Calculations on La1 Na1 O6 Zr2 (space group Cmmm, No. 65) with MACE-MPA-0 (machine-learned potential) yield a volume of 13.9 Å^3/atom.

When Hf1 Pt1 Si1 (Pnma) is measured, the volume is 15.91 Å³/atom (diffraction). Calculations on Hf1 Pt1 Si1 (space group Pnma, No. 62) with PET-OMat-S (machine-learned potential) yield a volume of 16.2 Å^3/atom.

With rev-vdW-DF2, we obtain for Ge2 S5 Sb1 Sc1 (space group P3m1, No. 156) a volume of 21.4 Å^3/atom.

Calculations on hafnium trisulfide (space group P21/m, No. 11) with PBE+D3(BJ) yield a volume of 19.8 Å^3/atom.

With LDA, we obtain for Ba1 Cs4 Na7 (space group P-3m1, No. 164) a volume of 50.8 Å^3/atom.

Measurements on Ca1 O4 Rh2 (Pnma) find a volume of 10.48 Å³/atom (diffraction). Calculations on Ca1 O4 Rh2 (space group Fd-3m, No. 227) with PBE yield a volume of 12.8 Å^3/atom.

Calculations on C1 Hf2 N2 Ti1 (space group P-3m1, No. 164) with PBE yield a volume of 11.3 Å^3/atom.

Calculations on C2 Ga1 V1 (space group P63mc, No. 186) with PBEsol yield a volume of 12.0 Å^3/atom.

With rev-vdW-DF2, we obtain for GaAlNAs (space group P3m1) a volume of 17.1 Å^3/atom.

As measured, Ta3Sb (Pm-3n) has a volume of 18.24 Å³/atom (diffraction). Calculations on A15 Ta3Sb with PBE yield a volume of 18.6 Å^3/atom.

Experiment gives CrSb2 (Pnnm) a volume of 22.59 Å³/atom (diffraction). Calculations on marcasite-type chromium diantimonide with MACE-MPA-0 (machine-learned potential) (remark: not the ground state) yield a volume of 22.9 Å^3/atom.

Calculations on 2H delafossite silver cobalt oxide with PET-MAD-S 1.6 (machine-learned potential) yield a volume of 10.8 Å^3/atom.

With SevenNet-0+D3(BJ) (machine-learned potential), we obtain for Cd1 Cl8 Li4 Na2 (space group I4/mmm, No. 139) a volume of 19.6 Å^3/atom.

Calculations on Se1 Te1 Zr1 (space group P3m1, No. 156) with PBE+D3(BJ) yield a volume of 26.3 Å^3/atom.

Calculations on ScGa2AlN4 (space group P2/m) with PBEsol yield a volume of 9.6 Å^3/atom.

Calculations on Al2 La1 O6 Y1 (space group I-42m, No. 121) with MACE-MPA-0+D3(BJ) (machine-learned potential) yield a volume of 10.6 Å^3/atom.

Calculations on Ba4 Bi1 Sb1 (space group I4mm, No. 107) with SevenNet-0 (machine-learned potential) yield a volume of 45.1 Å^3/atom.

Calculations on Al3InAs4 (space group P-43m) with PET-MAD-S 1.6 (machine-learned potential) yield a volume of 24.2 Å^3/atom.

As measured, Al2 Th1 (P6/mmm) has a volume of 23.13 Å³/atom (diffraction). Calculations on Al2 Th1 (space group P6/mmm, No. 191) with r2SCAN+rVV10 yield a volume of 23.3 Å^3/atom.

With LDA, we obtain for Ge1 Se1 Sn1 Te1 (space group R3m, No. 160) a volume of 26.4 Å^3/atom.

With PBE, we obtain for ordered Cs2Te0.5Se2.5 (space group Cm, No. 8) a volume of 41.2 Å^3/atom.

Calculations on Mg1 O4 Sn3 (space group Cm, No. 8) with PBE+D3(BJ) yield a volume of 16.0 Å^3/atom.

With MACE-MPA-0 (machine-learned potential), we obtain for sodium lanthanum oxide (space group R-3m, No. 166) a volume of 16.6 Å^3/atom.

With MACE-MPA-0 (machine-learned potential), we obtain for C2 Cr2 Ti1 W1 (space group P4mm, No. 99) a volume of 10.8 Å^3/atom.